Calculated properties

* tetragonal TiPbO3, +0.8% strain applied along the [110] axis: DFT-PBEsol static dielectric constant κ 100.2 [expt.: unstrained TiPbO3 (perovskite, P4mm): static permittivity = 190 (practical ceramic, possibly modified)]
* K2CO3 [P63/mmc], +3% uniaxial strain along [0001], other dimensions held: HSE06@PBE calculated Eg^dir 4.929 eV
* HfTeF2 [P4/mmm]: PET-MAD-S 1.6 (machine-learned potential) bulk modulus B0 81 GPa
* monoclinic ordered Si0.5Ge0.5O2 [P21], +3% equibiaxial strain in (001): DFT-PBE strain energy 3.179 meV per atom, mean in-plane stress (negative in compression) 1.145 GPa
* Ga4P3As [Cm], -1.5% uniaxial strain along [010]: DFT-PBE directional harmonic mean hole mass ⟨1/mh*⟩⁻¹ 0.169 mₑ, strain energy 2.034 meV per atom, uniaxial stress σ (positive in tension) -1.933 GPa
* cubic Ba3GeSe4 [Pm-3m], in the Ba3GeS4 lattice: DFT-PBEsol calculated Eg^dir 1.189 eV
* hexagonal Ni2MgRb3F9 [P63/mmc]: DFT-r2SCAN largest local magnetic moment (spin contribution) 1.760 μ_B
* tetragonal Co6WTa [P4/mmm]: LAK mean density of states in a window of roughly ±0.2 eV centred on EF 0.761 states/eV per atom
* C40 VSi2 [P6222], +1% equibiaxial strain in (0001): DFT-PBEsol strain perpendicular to the (0001) plane -0.315 %
* Be3ZnO3Se [Pm], +1.5% uniaxial strain along [100], other dimensions held: DFT-PBEsol mean nearest-neighbor separation 1.737 angstrom, shortest Se–X distance (X in the first shell) 2.169 angstrom, longest center-to-vertex distance in the Se coordination polyhedron 2.780 angstrom
* tetradymite-type Sb2SeTe2 [R-3m], +2% equibiaxial strain in (0001): PBE+D3(BJ) atomic volume 30.2 A^3/atom [expt.: unstrained Sb2SeTe2 (R-3m): volume = 30.32 Å³/atom (302 K, diffraction)]
* scheelite-type MoSrO4, uniaxial ε_[001] = +3%, ε⊥ = 0: DFT-PBE mean nearest-neighbor separation 1.933 angstrom, shortest Mo–X distance (X in the first shell) 1.788 angstrom, longest center-to-vertex distance in the Mo coordination polyhedron 1.788 angstrom
* trigonal Mg3Cd3S5Se [P3m1]: DFT-PBEsol atomic volume 24.2 A^3/atom
* monoclinic Ta3CN2 [C2/m]: DFT-PBEsol mean density of states in a window of roughly ±0.4 eV centred on EF 0.370 states/eV per atom
* tetragonal GaKSe2 [I-42d]: PET-OMat-S (machine-learned potential) (remark: without LO-TO splitting) highest optical phonon frequency at Γ 238 cm⁻¹
* Ruddlesden-Popper ZrSr2O4 [I4/mmm], +2.4% equibiaxial strain in (001): DFT-PBE (remark: doubtful) average electron effective mass 0.57 mₑ